Simulation summary

When Bi₂TeS₂ in P3m1, trigonal is calculated with HSE, the calculated direct gap Eg^dir is 1.43 eV. We ran r2SCAN+rVV10 on KTlTe₂ in P6̄m2, hexagonal and found that its total magnetic moment per atom is 0.0 μ_B/atom. We ran GGA-PBEsol on HfTa₃C₄ in R3̄m, rhombohedral and found that its ρ(300 K) is 21 μΩ cm. We ran r2SCAN+rVV10 on ordered Na₀.₂₅Li₀.₇₅I in Pmn2₁, orthorhombic and found that its mass density is 3.31 g cm⁻³, its decomposition energy ΔEd (compound minus competing phases) is 31 meV/atom and its atomization energy per atom is 2.84 eV per atom. When Pt2GaAl3 in Pn-3m is calculated with r2SCAN+rVV10, the transparency bandwidth above the lowest plasmon energy is 0.00 eV, the width of the photon-energy interval showing hyperbolic behaviour is 0.00 eV, the chroma in the L*a*b* color space is 24, the L* value is 93, the a* is -7 and the CIELAB b* is 23. When Sr2Mg7As6 in R-3 is calculated with r2SCAN+rVV10, the mass density is 3.72 g cm⁻³, the decomposition energy ΔEd (compound minus competing phases) is 31 meV/atom and the atomization energy per atom is 3.33 eV per atom. We ran r²SCAN on SmSF in P4/nmm and found that its mass density is 6.45 g cm⁻³ and its decomposition energy ΔEd (compound minus competing phases) is -48 meV/atom. When it is measured, the density is 6.49 g/cm³ (tetragonal PbFCl type, X-ray density). We ran r2SCAN+rVV10 on Mn₂ZnAs₂ in P4̄m2, tetragonal and found that its atomic volume is 20 A^3/atom. Measurements on Mn2ZnAs2 (P-3m1) find a volume of 19.13 Å³/atom (diffraction). We ran r2SCAN+rVV10 on Li2BaSrSb2 in P63/mmc and found that its total magnetic moment per atom is 0.0 μ_B/atom. We ran r²SCAN on SrAl₇P in I4mm, tetragonal and found that its atomic volume is 19 A^3/atom. When TlCl in I41/amd is calculated with the Wannier-Mott model (on r2SCAN's masses and permittivity), the exciton Bohr radius (Wannier-Mott model) is 10.3 Å and the exciton binding energy Eb (Wannier–Mott model) is 0.148 eV. When Li3IrPd2 in P-6m2 is calculated with r²SCAN, the atomic volume is 14 A^3/atom. When beryllium carbonate (BeCO₃) in Cmc2₁, orthorhombic is calculated with r²SCAN, the atomic volume is 10 A^3/atom. We ran r2SCAN+rVV10 on ordered Cd₀.₇₅Zn₀.₂₅Te in C2, monoclinic and found that its ΔHf is -0.5 eV per atom. When MgZr₄C₃ in R3̄m, rhombohedral is calculated with GGA-PBEsol, the electrical resistivity anisotropy ratio (max/min) is 1.95, the phonon contribution to the resistivity at T = 300 K along the best-conducting axis is 23.21 μΩ cm, the resistivity of a square wire of width 8 nm at 300 K is 51.1 μΩ cm, the Drude scattering time τ at 300 K is 28.4 fs, the plasma frequency (PBEsol) is 2.49 eV and the phonon contribution to the electrical resistivity at 77 K (Ziman formula) is 2.20 μΩ cm. We ran r²SCAN on ordered K₀.₅Na₀.₅AuH₃ in Cmme, orthorhombic and found that its ΔHf is -0.2 eV per atom. When NbSeS in P63mc is calculated with GGA-PBEsol, the atomic volume is 20 A^3/atom. We ran r²SCAN on CaAlSn in P6̄m2, hexagonal and found that its atomic volume is 26 A^3/atom. When ThFe₂B₂ in I4/mmm, tetragonal is calculated with r²SCAN, the calculated Eg is 0.0 eV. When potassium dithiomolybdate (K₂MoO₂S₂) in C2/c, monoclinic is calculated with r2SCAN+rVV10, the atomic volume is 22 A^3/atom. We ran r²SCAN on ThTa₂O₇ in C2/m, monoclinic and found that its ΔHf is -3.4 eV per atom. We ran r2SCAN+rVV10 on LaTiOS2 in Pnma and found that its ΔHf is -2.6 eV per atom. We ran r²SCAN on TiNbB₄ in P6/mmm, hexagonal and found that its mass density is 5.75 g cm⁻³, its decomposition energy ΔEd (compound minus competing phases) is -4 meV/atom, its atomization energy per atom is 6.93 eV per atom and its density of states at the Fermi energy is 0.23 per eV per atom. When SrCdSnSe₄ in Ama2, orthorhombic is calculated with Boltzmann equation in r2SCAN+rVV10, the isotropic average of the lattice thermal conductivity tensor at 300 K (Boltzmann transport, r2SCAN meta-GGA) is 1.01 W m⁻¹ K⁻¹.